{"compound": "Ta₂MoN₃", "space_group": "P6̄m2", "method": "PET-MAD-S 1.6 (machine-learned potential)", "average volume per atom [A^3/atom]": 10.5}
{"compound": "RuNbN₂", "space_group": "P6̄m2", "method": "DFT (r2SCAN)", "average volume per atom [A^3/atom]": 10.5}
{"compound": "CaCuSb", "space_group": "P6₃/mmc", "method": "PET-MAD-S 1.6 (machine-learned potential)", "average volume per atom [A^3/atom]": 23.4, "observed": "volume 23.29 Å³/atom (diffraction)"}
{"compound": "Ba", "space_group": "Im-3m", "system": "+1.2% uniaxial strain along [111]", "method": "optB86b-vdW", "average volume per atom [A^3/atom]": 59.0, "observed": "unstrained Ba (Im-3m): volume 62.50 Å³/atom (5 K, diffraction)"}
{"compound": "cubic BaF2", "space_group": "Fm-3m", "method": "DFT (PBEsol)", "average volume per atom [A^3/atom]": 19.2, "observed": "volume 19.86 Å³/atom (diffraction)"}
{"compound": "hexagonal close-packed Ti", "system": "+1.5% (0001) biaxial strain", "method": "MEAM (force field)", "average volume per atom [A^3/atom]": 17.7, "observed": "unstrained Ti (P63/mmc): volume 17.64 Å³/atom (diffraction)"}
{"compound": "BaMg₂Sb₂", "space_group": "P3̄m1", "method": "DFT (PBEsol)", "average volume per atom [A^3/atom]": 31.6, "observed": "volume 31.92 Å³/atom (diffraction)"}
{"compound": "zinc-blende BP", "space_group": "F-43m", "system": "-1% uniaxial strain along [111]", "method": "GFN1-xTB (tight binding)", "average volume per atom [A^3/atom]": 11.9, "observed": "unstrained BP (F-43m): volume 11.68 Å³/atom (diffraction)"}
{"compound": "zinc-blende GaSb", "system": "-2.4% (001) biaxial strain", "method": "PET-MAD-S 1.6 (machine-learned potential)", "average volume per atom [A^3/atom]": 28.2}
{"compound": "NiRu", "space_group": "P4/mmm", "method": "DFT (PBEsol)", "average volume per atom [A^3/atom]": 11.9}
{"compound": "rock-salt RbH", "space_group": "Fm-3m", "method": "r2SCAN+D3(BJ)", "average volume per atom [A^3/atom]": 26.2, "observed": "volume 27.50 Å³/atom (diffraction)"}
{"compound": "AlB2N2P", "space_group": "P3m1", "system": "-0.75% biaxial strain in the (0001) plane", "method": "LAK", "average volume per atom [A^3/atom]": 9.6}
{"compound": "rock-salt NbC", "space_group": "Fm3̄m", "system": "-0.8% (111) biaxial strain", "method": "PET-OMat-S (machine-learned potential)", "average volume per atom [A^3/atom]": 11.3, "observed": "unstrained NbC (Fm-3m): volume 11.16 Å³/atom (diffraction)"}
{"compound": "MgGeN₂", "space_group": "P3m1", "system": "+3% (0001) biaxial strain", "method": "PBE+D3", "average volume per atom [A^3/atom]": 12.8}
{"compound": "beta-HgS", "method": "DFT (PBEsol)", "average volume per atom [A^3/atom]": 25.5, "observed": "volume 25.05 Å³/atom (diffraction)"}
{"compound": "rock-salt CaTe", "space_group": "Fm-3m", "system": "at 0.5 GPa", "method": "SevenNet-0+D3(BJ) (machine-learned potential)", "average volume per atom [A^3/atom]": 31.0, "observed": "CaTe (Fm-3m) at ambient pressure: volume 31.93 Å³/atom (diffraction)"}